Relaxed structures from a DFT study of Mn on As's site in As2Se3 (C2/m)

They can include metastable forms and reference structures, such as a clean host or a free molecule. Learned potentials proposed many of the starting structures, and made any amorphous part.

A periodic cell (As19MnSe30, charge +4), relaxed in r2SCAN+rVV10 with forces of up to 0.18 eV/Å left:
50
Lattice="-0.8078 0 9.4708 6.8407 -9.333 0.0162 6.8407 9.333 0.0162" pbc="T T T"
Se 4.91 -1.813 0.212
Se 4.912 1.827 0.211
Se 5.024 -5.563 0.268
Se 11.871 0.001 0.297
Se 5.031 5.571 0.26
As 2.637 -1.872 1.277
As 9.454 0.002 1.3
As 2.638 1.878 1.274
As 9.496 -3.703 1.386
As 9.492 3.708 1.381
Se 7.104 0.003 2.609
Se 7.142 -3.806 2.763
Se 7.132 3.813 2.76
Se 3.568 -3.731 3.089
Se 3.443 0.002 3.07
Se 3.579 3.734 3.096
Se 7.363 -7.698 3.195
Se 10.263 -1.851 3.165
Se 10.255 1.866 3.16
Se 7.36 7.703 3.189
As 8.031 -1.842 4.057
As 8.024 1.85 4.053
As 8.299 -5.541 4.211
As 8.284 5.546 4.206
Mn 1.689 0.003 4.335
As 4.786 -5.64 5.374
As 4.871 -1.832 5.381
As 11.606 0.006 5.431
As 4.869 1.838 5.377
As 4.783 5.649 5.367
Se 2.487 -1.712 5.994
Se 2.485 1.715 5.99
Se 9.372 -3.65 6.282
Se 9.372 3.657 6.289
Se 9.383 0.006 6.36
Se 5.718 -3.711 6.736
Se 5.714 3.716 6.734
Se 5.742 -7.455 6.786
Se 5.718 0.002 6.834
Se 5.741 7.467 6.779
As 3.234 0 8.098
As 3.293 -3.815 8.194
As 10.151 -1.826 8.199
As 10.149 1.831 8.197
As 3.3 3.818 8.192
Se 7.815 -1.883 9.197
Se 0.943 0.005 9.18
Se 7.813 1.882 9.193
Se 7.792 -5.64 9.272
Se 7.79 5.649 9.263

A periodic cell (As19MnSe30, charge +4, net moment 2 μB), relaxed in r2SCAN+rVV10 with forces of up to 0.13 eV/Å left:
50
Lattice="-0.8078 0 9.4708 6.8407 -9.333 0.0162 6.8407 9.333 0.0162" pbc="T T T"
Se 4.964 -1.829 0.214
Se 4.97 1.847 0.212
Se 5.031 -5.512 0.254
Se 11.873 0.006 0.33
Se 5.038 5.524 0.251
As 9.453 -3.73 1.347
As 9.508 0.003 1.292
As 9.451 3.735 1.34
As 2.674 -1.863 1.364
As 2.681 1.871 1.371
Se 7.105 0 2.542
Se 7.105 -3.753 2.648
Se 7.096 3.756 2.645
Se 3.606 -0.006 3.04
Se 7.264 -7.651 3.067
Se 3.439 -3.796 3.149
Se 7.256 7.652 3.071
Se 10.211 -1.802 3.173
Se 10.204 1.816 3.169
Se 3.447 3.798 3.157
As 7.961 -1.855 4.01
As 7.955 1.862 4.006
As 8.095 -5.584 4.171
As 8.088 5.585 4.167
Mn 1.665 0 4.425
As 4.864 -5.619 5.423
As 4.885 -1.831 5.358
As 4.877 1.836 5.355
As 4.858 5.63 5.419
As 11.69 0.007 5.463
Se 2.516 -1.803 6.018
Se 2.513 1.806 6.02
Se 9.449 -3.622 6.285
Se 9.45 3.635 6.284
Se 9.456 0.005 6.369
Se 5.789 -7.463 6.846
Se 5.738 -3.666 6.772
Se 5.765 0.002 6.79
Se 5.733 3.67 6.767
Se 5.786 7.479 6.841
As 3.284 -3.809 8.192
As 10.179 -1.833 8.187
As 3.28 0.005 8.201
As 10.18 1.838 8.184
As 3.291 3.813 8.195
Se 7.826 -1.858 9.173
Se 7.826 1.86 9.169
Se 7.788 -5.575 9.267
Se 0.979 0.006 9.278
Se 7.785 5.573 9.254

A periodic cell (As19MnSe30, charge +2, net moment 2 μB), relaxed in r2SCAN+rVV10 with forces of up to 0.10 eV/Å left:
50
Lattice="-0.8078 0 9.4708 6.8407 -9.333 0.0162 6.8407 9.333 0.0162" pbc="T T T"
Se 5.036 -5.522 0.255
Se 4.961 -1.856 0.261
Se 11.886 0.004 0.289
Se 4.963 1.865 0.262
Se 5.041 5.534 0.252
As 9.504 0.002 1.314
As 9.474 -3.734 1.364
As 2.668 -1.83 1.406
As 2.667 1.837 1.406
As 9.47 3.741 1.365
Se 7.129 0.001 2.624
Se 7.142 -3.751 2.678
Se 7.138 3.755 2.68
Se 7.216 -7.608 3.008
Se 3.656 0 2.951
Se 7.216 7.616 3.006
Se 3.464 -3.711 3.156
Se 10.273 -1.861 3.212
Se 10.27 1.871 3.209
Se 3.467 3.717 3.157
As 8.023 -1.868 4.048
As 8.021 1.871 4.049
As 8.114 -5.633 4.177
As 8.11 5.638 4.175
Mn 1.622 0.003 4.406
As 4.805 -5.603 5.382
As 4.83 -1.822 5.359
As 11.667 0.005 5.431
As 4.828 1.828 5.356
As 4.801 5.609 5.377
Se 2.461 -1.78 6.046
Se 2.461 1.787 6.047
Se 9.415 -3.693 6.275
Se 9.436 0.006 6.346
Se 9.416 3.699 6.274
Se 5.72 -3.656 6.724
Se 5.723 3.662 6.717
Se 5.803 -7.446 6.769
Se 5.754 0.003 6.762
Se 5.803 7.455 6.763
As 3.257 -3.816 8.212
As 10.196 -1.826 8.173
As 10.194 1.831 8.175
As 3.263 3.821 8.213
As 3.298 0.004 8.278
Se 7.796 -5.541 9.243
Se 7.852 -1.862 9.202
Se 0.972 0.002 9.241
Se 7.851 1.867 9.203
Se 7.79 5.546 9.241

A periodic cell (As19MnSe30, net moment 4 μB), relaxed in r2SCAN+rVV10 with forces of up to 0.18 eV/Å left:
50
Lattice="-0.8078 0 9.4708 6.8407 -9.333 0.0162 6.8407 9.333 0.0162" pbc="T T T"
Se 5.034 -5.52 0.257
Se 4.953 -1.862 0.281
Se 11.922 0.004 0.266
Se 4.954 1.869 0.28
Se 5.035 5.529 0.257
As 9.455 -3.739 1.301
As 9.561 0.003 1.329
As 9.453 3.747 1.302
As 2.666 -1.789 1.488
As 2.667 1.795 1.49
Se 7.186 0.004 2.641
Se 7.139 -3.725 2.694
Se 7.137 3.731 2.695
Se 7.192 -7.593 3.034
Se 3.673 0.003 3.002
Se 7.191 7.601 3.037
Se 3.478 -3.731 3.175
Se 10.337 -1.857 3.196
Se 10.335 1.863 3.197
Se 3.481 3.737 3.176
As 8.105 -1.861 4.057
As 8.103 1.868 4.058
As 8.108 -5.604 4.173
As 8.107 5.61 4.175
Mn 1.586 0.003 4.465
As 4.784 -1.843 5.325
As 4.779 1.85 5.323
As 4.793 -5.597 5.368
As 11.631 0.005 5.388
As 4.79 5.603 5.367
Se 2.435 -1.791 6.096
Se 2.433 1.796 6.096
Se 9.411 -3.686 6.257
Se 9.423 0.003 6.338
Se 9.412 3.693 6.257
Se 5.788 -7.46 6.744
Se 5.728 -3.654 6.683
Se 5.736 0.003 6.689
Se 5.726 3.659 6.68
Se 5.786 7.468 6.741
As 3.25 -3.766 8.239
As 10.192 -1.838 8.17
As 10.191 1.844 8.17
As 3.251 3.77 8.241
As 3.254 0.002 8.283
Se 7.802 -5.532 9.215
Se 7.851 -1.835 9.181
Se 7.851 1.841 9.179
Se 7.8 5.536 9.213
Se 0.967 0.003 9.251

A periodic cell (As19MnSe30, charge -2, net moment 4 μB), relaxed in r2SCAN+rVV10:
50
Lattice="-0.8078 0 9.4708 6.8407 -9.333 0.0162 6.8407 9.333 0.0162" pbc="T T T"
Se 5.028 -5.515 0.191
Se 11.91 0.027 0.224
Se 4.956 1.808 0.191
Se 5.042 5.52 0.206
Se 4.945 -1.898 0.325
As 9.256 3.724 1.276
As 9.569 -3.642 1.388
As 2.596 1.8 1.444
As 9.643 -0.143 1.51
As 2.682 -1.807 1.576
Se 7.111 3.568 2.585
Se 7.14 -3.708 2.731
Se 7.189 -0.079 2.726
Se 7.192 -7.477 2.889
Se 10.604 -1.887 2.998
Se 3.663 0.006 2.999
Se 7.198 7.684 3.096
Se 3.46 -3.696 3.17
Se 10.338 1.843 3.249
Se 3.51 3.714 3.2
As 8.056 1.894 4.038
As 8.107 -5.58 4.138
As 7.832 -1.891 4.262
Mn 1.563 0.062 4.433
As 8.274 5.95 4.484
As 5.429 -1.889 5.216
As 11.501 -0.007 5.335
As 4.832 -5.599 5.363
As 4.785 1.818 5.355
As 4.68 5.592 5.358
Se 2.331 -1.741 6.02
Se 2.45 1.804 6.106
Se 9.423 3.731 6.197
Se 9.306 -3.7 6.277
Se 9.32 -0.011 6.333
Se 5.799 -7.5 6.617
Se 5.722 3.67 6.632
Se 5.854 -0.008 6.733
Se 5.658 7.451 6.722
Se 5.877 -3.729 6.752
As 10.142 -1.822 8.133
As 3.24 -3.767 8.209
As 10.137 1.896 8.23
As 3.178 3.75 8.231
As 3.212 -0.031 8.322
Se 7.853 1.87 9.127
Se 7.796 -5.583 9.214
Se 7.768 5.539 9.194
Se 7.838 -1.865 9.26
Se 0.93 0.017 9.255

A periodic cell (As19MnSe30, charge -4, net moment 4 μB), relaxed in r2SCAN+rVV10:
50
Lattice="-0.8078 0 9.4708 6.8407 -9.333 0.0162 6.8407 9.333 0.0162" pbc="T T T"
Se 11.883 0.006 0.145
Se 4.982 1.882 0.121
Se 5.015 -5.575 0.182
Se 4.991 -1.895 0.158
Se 5.014 5.582 0.181
As 9.508 -3.623 1.42
As 2.77 -1.748 1.415
As 2.761 1.742 1.421
As 9.492 3.632 1.435
As 9.68 0.004 1.704
Se 7.162 -3.758 2.809
Se 7.2 -0.002 2.752
Se 7.153 3.753 2.798
Se 7.32 -7.623 3.036
Se 10.607 -1.848 3.041
Se 3.755 0.005 3.025
Se 10.597 1.856 3.048
Se 7.31 7.64 3.05
Se 3.616 -3.709 3.205
Se 3.629 3.711 3.202
As 8.293 -5.707 4.231
As 7.779 -1.908 4.304
As 7.75 1.911 4.291
As 8.296 5.743 4.26
Mn 1.638 0.004 4.508
As 5.346 -1.916 5.16
As 5.32 1.919 5.152
As 4.608 -5.643 5.303
As 11.295 0.004 5.34
As 4.61 5.65 5.299
Se 9.239 -3.703 6.216
Se 2.287 -1.728 6.155
Se 2.281 1.724 6.182
Se 9.241 3.713 6.223
Se 9.098 0.002 6.39
Se 5.593 -7.521 6.611
Se 5.831 -3.802 6.615
Se 5.819 3.809 6.605
Se 5.592 7.529 6.615
Se 5.764 0.004 6.723
As 3.169 0.013 7.873
As 10.037 -1.83 8.202
As 10.035 1.846 8.21
As 3.202 -3.726 8.258
As 3.189 3.73 8.25
Se 7.812 -5.614 9.26
Se 7.781 -1.932 9.287
Se 0.976 0 9.304
Se 7.779 1.936 9.286
Se 7.816 5.621 9.26

A periodic cell (As19MnSe30, charge -3, net moment 3 μB), relaxed in r2SCAN+rVV10 with forces of up to 0.14 eV/Å left:
50
Lattice="-0.8078 0 9.4708 6.8407 -9.333 0.0162 6.8407 9.333 0.0162" pbc="T T T"
Se 5.041 -5.497 0.143
Se 5.041 5.519 0.141
Se 4.997 -1.851 0.232
Se 11.884 0.003 0.211
Se 5.018 1.834 0.194
As 9.395 -3.605 1.429
As 9.36 3.599 1.443
As 2.673 -1.819 1.527
As 2.669 1.806 1.556
As 9.773 -0.001 1.676
Se 7.136 -3.635 2.645
Se 7.095 3.596 2.603
Se 7.123 -0.021 2.706
Se 7.305 -7.584 3.001
Se 10.604 -1.872 3.04
Se 7.284 7.624 3.024
Se 3.704 0.002 3.069
Se 10.576 1.872 3.057
Se 3.566 -3.698 3.212
Se 3.607 3.712 3.229
As 7.717 -1.891 4.177
As 7.657 1.872 4.151
Mn 1.575 0.014 4.434
As 8.366 -5.829 4.462
As 8.344 5.901 4.475
As 5.324 -1.901 5.15
As 5.255 1.888 5.149
As 4.68 -5.619 5.321
As 11.366 0 5.309
As 4.684 5.627 5.327
Se 2.258 -1.719 6.028
Se 2.273 1.741 6.035
Se 9.293 -3.715 6.223
Se 9.296 3.715 6.231
Se 9.199 0.009 6.339
Se 5.659 -7.497 6.588
Se 5.836 -3.769 6.616
Se 5.863 -0.006 6.65
Se 5.826 3.758 6.6
Se 5.637 7.511 6.623
As 3.168 -3.767 8.237
As 10.064 -1.855 8.19
As 10.072 1.898 8.194
As 3.169 3.773 8.239
As 3.262 0 8.36
Se 7.819 -1.901 9.237
Se 7.827 1.906 9.211
Se 7.803 -5.604 9.252
Se 0.981 0.019 9.323
Se 7.793 5.614 9.255

A periodic cell (As19MnSe30, charge -3, net moment 5 μB), relaxed in r2SCAN+rVV10:
50
Lattice="-0.8078 0 9.4708 6.8407 -9.333 0.0162 6.8407 9.333 0.0162" pbc="T T T"
Se 5.04 -5.518 0.145
Se 5.045 5.526 0.137
Se 4.994 -1.849 0.231
Se 11.91 0.005 0.201
Se 4.995 1.856 0.221
As 9.353 -3.627 1.407
As 9.345 3.633 1.409
As 2.685 -1.808 1.563
As 2.683 1.799 1.576
As 9.787 0.006 1.705
Se 7.128 -3.613 2.616
Se 7.106 3.613 2.597
Se 7.175 0 2.698
Se 7.282 -7.595 3.024
Se 7.278 7.605 3.027
Se 10.597 -1.863 3.067
Se 3.712 0 3.064
Se 10.583 1.877 3.07
Se 3.582 -3.69 3.209
Se 3.588 3.696 3.218
As 7.708 1.899 4.149
As 7.739 -1.89 4.159
Mn 1.544 0.002 4.449
As 8.36 -5.882 4.486
As 8.354 5.891 4.481
As 5.336 -1.894 5.135
As 5.3 1.897 5.129
As 4.698 -5.619 5.319
As 11.344 0.004 5.261
As 4.689 5.626 5.313
Se 2.265 -1.741 6.041
Se 2.261 1.745 6.048
Se 9.303 -3.711 6.229
Se 9.312 3.725 6.237
Se 9.19 0.007 6.323
Se 5.64 -7.497 6.586
Se 5.839 -3.745 6.618
Se 5.854 0.004 6.631
Se 5.828 3.749 6.606
Se 5.634 7.511 6.584
As 3.168 -3.789 8.231
As 10.071 -1.86 8.197
As 10.068 1.867 8.197
As 3.163 3.787 8.236
As 3.226 0.001 8.395
Se 7.823 -1.888 9.234
Se 7.82 1.896 9.226
Se 7.785 -5.573 9.262
Se 0.946 0.004 9.322
Se 7.785 5.581 9.251

A periodic cell (As19MnSe30, charge -1, net moment 5 μB), relaxed in r2SCAN+rVV10:
50
Lattice="-0.8078 0 9.4708 6.8407 -9.333 0.0162 6.8407 9.333 0.0162" pbc="T T T"
Se 5.035 -5.519 0.284
Se 4.948 -1.866 0.281
Se 11.941 0.003 0.307
Se 4.947 1.875 0.281
Se 5.035 5.527 0.283
As 9.496 -3.748 1.288
As 9.607 0.003 1.343
As 9.496 3.755 1.291
As 2.637 -1.793 1.473
As 2.638 1.799 1.474
Se 7.118 -3.675 2.692
Se 7.182 0.003 2.668
Se 7.118 3.68 2.693
Se 7.094 -7.469 2.911
Se 7.095 7.474 2.911
Se 3.608 0.004 3.023
Se 3.44 -3.732 3.194
Se 10.364 -1.87 3.21
Se 10.364 1.875 3.212
Se 3.44 3.738 3.194
As 8.021 -5.583 4.1
As 8.125 -1.851 4.062
As 8.124 1.856 4.063
As 8.022 5.589 4.102
Mn 1.439 0.003 4.38
As 4.822 -5.58 5.389
As 4.764 -1.854 5.371
As 11.64 0.005 5.391
As 4.761 1.861 5.369
As 4.824 5.587 5.388
Se 2.472 -1.822 6.182
Se 2.472 1.83 6.184
Se 9.445 -3.683 6.266
Se 9.446 0.004 6.34
Se 9.444 3.691 6.268
Se 5.815 -7.464 6.735
Se 5.761 -3.657 6.727
Se 5.731 0.004 6.721
Se 5.76 3.664 6.724
Se 5.815 7.472 6.734
As 3.271 -3.733 8.211
As 10.227 -1.865 8.188
As 3.239 0.001 8.244
As 10.226 1.871 8.188
As 3.27 3.737 8.21
Se 7.82 -5.52 9.187
Se 7.896 -1.825 9.182
Se 0.951 0.001 9.234
Se 7.896 1.83 9.183
Se 7.819 5.526 9.188

A periodic cell (As19MnSe30, charge +1, net moment 3 μB), relaxed in r2SCAN+rVV10 with forces of up to 0.16 eV/Å left:
50
Lattice="-0.8078 0 9.4708 6.8407 -9.333 0.0162 6.8407 9.333 0.0162" pbc="T T T"
Se 5.037 -5.531 0.254
Se 4.975 -1.843 0.293
Se 11.866 0.004 0.28
Se 4.976 1.851 0.288
Se 5.041 5.539 0.253
As 9.506 0.004 1.3
As 9.468 -3.733 1.358
As 9.464 3.742 1.359
As 2.689 -1.81 1.458
As 2.692 1.817 1.454
Se 7.122 0 2.636
Se 7.135 -3.758 2.672
Se 7.128 3.764 2.672
Se 7.212 -7.604 3.021
Se 3.715 0.007 3.038
Se 7.205 7.612 3.025
Se 3.479 -3.714 3.166
Se 10.283 -1.859 3.211
Se 10.279 1.864 3.211
Se 3.484 3.72 3.166
As 8.038 -1.876 4.04
As 8.034 1.879 4.038
As 8.115 -5.632 4.183
As 8.109 5.637 4.183
Mn 1.628 0.003 4.412
As 4.822 -1.815 5.322
As 4.818 1.823 5.319
As 4.788 -5.596 5.372
As 11.628 0.004 5.382
As 4.786 5.603 5.372
Se 2.463 -1.77 6.039
Se 2.462 1.777 6.043
Se 9.402 -3.696 6.28
Se 9.418 0.003 6.335
Se 9.405 3.703 6.283
Se 5.783 -7.462 6.73
Se 5.729 -3.656 6.694
Se 5.777 0.003 6.724
Se 5.727 3.661 6.694
Se 5.78 7.471 6.728
As 3.264 -3.796 8.235
As 10.178 -1.84 8.159
As 10.178 1.845 8.159
As 3.268 3.8 8.234
As 3.284 0.001 8.309
Se 7.842 -1.864 9.172
Se 7.844 1.869 9.172
Se 7.811 -5.584 9.273
Se 0.975 0.004 9.25
Se 7.81 5.589 9.27

A periodic cell (As19MnSe30, charge +3, net moment 1 μB), relaxed in r2SCAN+rVV10 with forces of up to 0.16 eV/Å left:
50
Lattice="-0.8078 0 9.4708 6.8407 -9.333 0.0162 6.8407 9.333 0.0162" pbc="T T T"
Se 5.037 -5.553 0.274
Se 4.95 -1.835 0.255
Se 11.854 0.004 0.292
Se 4.956 1.846 0.252
Se 5.043 5.563 0.269
As 2.655 -1.865 1.328
As 9.488 0.004 1.308
As 2.663 1.871 1.331
As 9.48 -3.716 1.365
As 9.475 3.722 1.36
Se 7.089 0.001 2.611
Se 7.124 -3.768 2.689
Se 7.114 3.773 2.688
Se 3.591 -0.003 3.024
Se 7.259 -7.674 3.089
Se 3.47 -3.733 3.127
Se 3.479 3.739 3.132
Se 7.25 7.676 3.091
Se 10.229 -1.851 3.194
Se 10.222 1.864 3.189
As 7.99 -1.863 4.047
As 7.983 1.869 4.044
As 8.133 -5.603 4.168
As 8.124 5.606 4.165
Mn 1.68 0 4.436
As 4.83 -5.621 5.395
As 4.876 -1.835 5.369
As 11.649 0.007 5.428
As 4.871 1.84 5.366
As 4.824 5.632 5.39
Se 2.512 -1.771 6.053
Se 2.509 1.776 6.054
Se 9.421 -3.7 6.268
Se 9.412 0.006 6.337
Se 9.422 3.707 6.266
Se 5.73 -3.684 6.749
Se 5.726 3.689 6.744
Se 5.788 -7.465 6.786
Se 5.767 0.002 6.778
Se 5.786 7.477 6.782
As 3.295 -3.825 8.203
As 10.166 -1.825 8.176
As 3.293 0.002 8.19
As 10.165 1.831 8.176
As 3.303 3.829 8.202
Se 7.827 -1.858 9.197
Se 0.98 0.007 9.201
Se 7.825 1.859 9.193
Se 7.802 5.577 9.238
Se 7.806 -5.571 9.252

A periodic cell (As19MnSe30, charge +4), relaxed in r2SCAN+rVV10:
50
Lattice="-0.8078 0 9.4708 6.8407 -9.333 0.0162 6.8407 9.333 0.0162" pbc="T T T"
Se 5.024 -1.715 0.14
Se 5.025 1.723 0.13
Se 5.003 -5.622 0.302
Se 11.825 -0.005 0.321
Se 5.006 5.619 0.289
As 9.507 -3.663 1.285
As 2.799 -1.947 1.345
As 9.502 -0.003 1.318
As 2.796 1.951 1.342
As 9.504 3.661 1.285
Se 7.199 -7.492 2.625
Se 7.19 7.486 2.627
Se 6.997 -3.766 2.673
Se 6.957 -0.002 2.68
Se 6.989 3.763 2.664
Se 3.392 -3.676 3.17
Se 10.172 -1.903 3.191
Se 10.168 1.903 3.182
Se 3.396 3.665 3.173
Se 3.482 -0.006 3.282
As 7.911 -1.891 4.029
As 7.904 1.889 4.021
As 7.977 -5.605 4.083
As 1.238 -0.003 4.072
As 7.969 5.6 4.074
As 4.861 -1.872 5.444
As 11.717 0.005 5.432
As 4.863 1.863 5.441
As 4.896 -5.587 5.466
As 4.897 5.594 5.455
Se 9.462 -3.807 6.317
Se 9.461 0.006 6.266
Se 9.461 3.814 6.339
Se 2.683 -1.749 6.507
Se 2.686 1.738 6.498
Se 5.82 -7.476 6.811
Se 5.816 7.48 6.808
Se 5.797 -3.757 6.864
Se 5.596 -0.004 6.928
Se 5.794 3.757 6.858
As 3.355 3.775 8.139
As 3.348 -3.774 8.152
As 10.185 -1.818 8.16
Mn 3.379 0.001 8.193
As 10.186 1.82 8.164
Se 7.865 -5.684 9.23
Se 7.844 -1.878 9.165
Se 1.347 0.001 9.151
Se 7.844 1.864 9.164
Se 7.866 5.688 9.224

A periodic cell (As19MnSe30, charge +4, atomic moments summing to 2.3 μB), relaxed in r2SCAN+rVV10:
50
Lattice="-0.8078 0 9.4708 6.8407 -9.333 0.0162 6.8407 9.333 0.0162" pbc="T T T"
Se 5.052 -1.765 0.211
Se 5.056 1.763 0.212
Se 5.028 -5.613 0.325
Se 11.842 -0.001 0.319
Se 5.032 5.612 0.326
As 9.535 -3.703 1.313
As 2.753 -1.874 1.327
As 9.493 -0.001 1.32
As 2.756 1.872 1.332
As 9.532 3.705 1.311
Se 7.094 -7.474 2.612
Se 7.008 -3.755 2.597
Se 6.966 -0.001 2.629
Se 7.002 3.752 2.599
Se 7.09 7.471 2.61
Se 3.393 -3.737 3.196
Se 10.157 -1.858 3.208
Se 10.157 1.858 3.202
Se 3.395 3.735 3.202
Se 3.398 -0.003 3.283
As 7.961 -5.613 4.019
As 7.881 -1.883 3.986
As 1.116 -0.003 4.013
As 7.881 1.881 3.986
As 7.96 5.611 4.014
As 4.855 -1.901 5.423
As 4.856 1.9 5.423
As 4.918 -5.604 5.48
As 11.768 0.001 5.501
As 4.917 5.606 5.481
Se 9.505 -3.77 6.332
Se 9.496 -0.003 6.337
Se 9.504 3.767 6.329
Se 2.659 -1.783 6.454
Se 2.659 1.781 6.454
Se 5.834 -3.726 6.835
Se 5.835 3.726 6.835
Se 5.829 -7.475 6.878
Se 5.643 -0.002 6.878
Se 5.827 7.477 6.882
Mn 3.416 0 8.102
As 3.394 -3.767 8.185
As 10.196 -1.85 8.174
As 10.195 1.849 8.175
As 3.398 3.766 8.188
Se 7.908 -5.653 9.224
Se 7.851 -1.891 9.188
Se 1.204 0.002 9.166
Se 7.85 1.883 9.186
Se 7.905 5.65 9.216

A periodic cell (As19MnSe30, charge +2), relaxed in r2SCAN+rVV10 with forces of up to 0.11 eV/Å left:
50
Lattice="-0.8078 0 9.4708 6.8407 -9.333 0.0162 6.8407 9.333 0.0162" pbc="T T T"
Se 5.033 -1.75 0.142
Se 5.033 1.745 0.135
Se 4.976 -5.594 0.347
Se 11.761 -0.002 0.347
Se 4.978 5.588 0.341
As 9.499 -3.7 1.305
As 9.46 0.002 1.313
As 9.5 3.709 1.311
As 2.797 -1.906 1.35
As 2.796 1.905 1.366
Se 7.18 -7.492 2.681
Se 6.972 -3.766 2.689
Se 6.929 -0.002 2.717
Se 6.97 3.762 2.696
Se 7.167 7.49 2.688
Se 10.167 1.861 3.149
Se 3.419 -3.728 3.209
Se 10.169 -1.865 3.16
Se 3.415 3.719 3.214
Se 3.506 -0.002 3.278
As 7.909 -1.892 4.033
As 7.904 1.886 4.034
As 7.994 -5.599 4.085
As 1.261 -0.006 4.112
As 8.001 5.6 4.085
As 4.846 -5.607 5.428
As 11.67 0.003 5.439
As 4.865 1.868 5.445
As 4.845 5.607 5.42
As 4.868 -1.87 5.451
Se 9.431 -3.752 6.28
Se 9.413 -0.003 6.325
Se 9.433 3.741 6.281
Se 2.671 -1.735 6.472
Se 2.672 1.722 6.481
Se 5.794 -7.49 6.785
Se 5.784 -3.757 6.823
Se 5.788 3.76 6.811
Se 5.794 7.49 6.778
Se 5.606 0.001 6.945
As 3.344 -3.743 8.201
As 10.137 -1.849 8.158
Mn 3.367 0.011 8.164
As 10.138 1.859 8.161
As 3.347 3.75 8.197
Se 7.83 -1.936 9.146
Se 7.879 -5.722 9.239
Se 1.302 -0.002 9.171
Se 7.833 1.928 9.152
Se 7.873 5.726 9.232

A periodic cell (As19MnSe30, charge +2, atomic moments summing to 2.3 μB), relaxed in r2SCAN+rVV10 with forces of up to 0.12 eV/Å left:
50
Lattice="-0.8078 0 9.4708 6.8407 -9.333 0.0162 6.8407 9.333 0.0162" pbc="T T T"
Se 5.061 -1.767 0.197
Se 5.065 1.766 0.194
Se 5.026 -5.581 0.332
Se 11.854 -0.002 0.343
Se 5.03 5.583 0.326
As 9.55 -3.706 1.321
As 2.767 -1.857 1.3
As 9.532 0.001 1.342
As 2.769 1.856 1.299
As 9.546 3.708 1.321
Se 7.113 -7.464 2.647
Se 7.107 7.462 2.645
Se 7.023 -3.76 2.662
Se 7.005 -0.002 2.685
Se 7.019 3.757 2.66
Se 10.208 -1.863 3.249
Se 3.419 -0.005 3.248
Se 10.205 1.865 3.243
Se 3.428 -3.72 3.253
Se 3.435 3.715 3.261
As 7.937 -1.892 4.038
As 1.146 -0.004 4.029
As 7.933 1.888 4.036
As 8.009 -5.624 4.071
As 8.004 5.623 4.066
As 4.844 -5.616 5.43
As 4.802 -1.914 5.365
As 4.803 1.911 5.362
As 4.833 5.619 5.422
As 11.71 0.001 5.472
Se 9.449 -3.744 6.352
Se 2.616 -1.775 6.426
Se 9.463 0.004 6.369
Se 2.618 1.77 6.424
Se 9.454 3.742 6.351
Se 5.802 3.73 6.749
Se 5.806 -7.472 6.821
Se 5.807 -3.728 6.758
Se 5.613 -0.004 6.831
Se 5.807 7.472 6.816
Mn 3.426 -0.001 8.075
As 3.374 -3.769 8.174
As 10.204 -1.856 8.186
As 10.202 1.855 8.193
As 3.378 3.767 8.173
Se 1.201 0.001 9.148
Se 7.912 -5.623 9.208
Se 7.872 -1.891 9.203
Se 7.87 1.882 9.2
Se 7.908 5.621 9.202

A periodic cell (As19MnSe30, atomic moments summing to 3.8 μB), relaxed in r2SCAN+rVV10 with forces of up to 0.13 eV/Å left:
50
Lattice="-0.8078 0 9.4708 6.8407 -9.333 0.0162 6.8407 9.333 0.0162" pbc="T T T"
Se 5.023 -5.596 0.319
Se 5.069 -1.849 0.256
Se 5.098 1.887 0.305
Se 5.036 5.616 0.332
Se 11.85 0.003 0.352
As 9.543 -3.719 1.308
As 2.785 -1.851 1.279
As 9.535 0.003 1.324
As 2.811 1.863 1.291
As 9.534 3.728 1.308
Se 7.111 -7.47 2.733
Se 7.049 -3.773 2.699
Se 7.017 -0.002 2.685
Se 7.052 3.777 2.703
Se 7.11 7.468 2.744
Se 3.464 -3.75 3.237
Se 10.228 -1.864 3.233
Se 3.475 0 3.227
Se 10.228 1.864 3.221
Se 3.455 3.741 3.257
As 7.972 -1.885 4.047
As 7.97 1.887 4.042
As 8.05 -5.632 4.123
As 1.222 -0.001 4.081
As 8.069 5.632 4.134
As 4.735 -1.921 5.329
As 4.809 -5.62 5.4
As 11.67 0 5.437
As 4.753 1.901 5.357
As 4.811 5.611 5.399
Se 9.444 -3.72 6.339
Se 2.553 -1.872 6.303
Se 9.446 0 6.349
Se 9.434 3.708 6.332
Se 2.57 1.839 6.36
Se 5.78 -3.733 6.729
Se 5.794 3.724 6.734
Se 5.783 -7.48 6.796
Se 5.585 -0.011 6.816
Se 5.783 7.478 6.79
Mn 3.426 0.003 8.076
As 3.367 -3.749 8.182
As 10.187 -1.866 8.187
As 10.186 1.861 8.19
As 3.402 3.743 8.219
Se 7.904 -5.625 9.195
Se 7.857 -1.881 9.182
Se 1.19 0.001 9.165
Se 7.855 1.869 9.182
Se 7.884 5.627 9.186

A periodic cell (As19MnSe30, charge -2, atomic moments summing to 2 μB), relaxed in r2SCAN+rVV10:
50
Lattice="-0.8078 0 9.4708 6.8407 -9.333 0.0162 6.8407 9.333 0.0162" pbc="T T T"
Se 5.053 -1.731 0.097
Se 5.016 1.744 0.087
Se 5.043 -5.551 0.307
Se 11.863 -0.02 0.293
Se 5.004 5.665 0.35
As 2.771 -1.834 1.182
As 9.552 -3.732 1.255
As 2.787 1.856 1.315
As 9.594 0.131 1.51
As 9.665 3.608 1.484
Se 7.213 -7.51 2.745
Se 7.026 0.034 2.737
Se 7.043 -3.762 2.794
Se 7.012 3.781 2.806
Se 7.182 7.474 2.8
Se 10.449 1.877 3.059
Se 3.617 0.025 3.202
Se 3.549 3.75 3.221
Se 3.548 -3.745 3.343
Se 10.25 -1.816 3.305
As 8.172 -5.64 4.131
As 7.997 -1.893 4.12
As 1.396 0.015 4.095
As 8.12 5.633 4.186
As 7.5 1.881 4.298
As 5.102 1.887 5.186
As 4.866 -1.955 5.28
As 4.724 5.6 5.331
As 4.702 -5.635 5.377
As 11.51 -0.012 5.434
Se 9.338 -3.75 6.249
Se 2.689 -1.715 6.331
Se 9.3 0.033 6.414
Se 9.337 3.733 6.363
Se 2.419 1.752 6.565
Se 5.809 -3.798 6.663
Se 5.776 3.748 6.699
Se 5.744 7.48 6.682
Se 5.706 -7.501 6.752
Se 5.566 0.027 6.798
Mn 3.367 0.014 7.967
As 3.267 3.566 8.018
As 3.337 -3.76 8.177
As 10.15 1.818 8.185
As 10.151 -1.885 8.267
Se 7.891 5.732 9.141
Se 7.855 -1.935 9.193
Se 1.221 0.002 9.15
Se 7.856 -5.627 9.251
Se 7.861 1.903 9.28
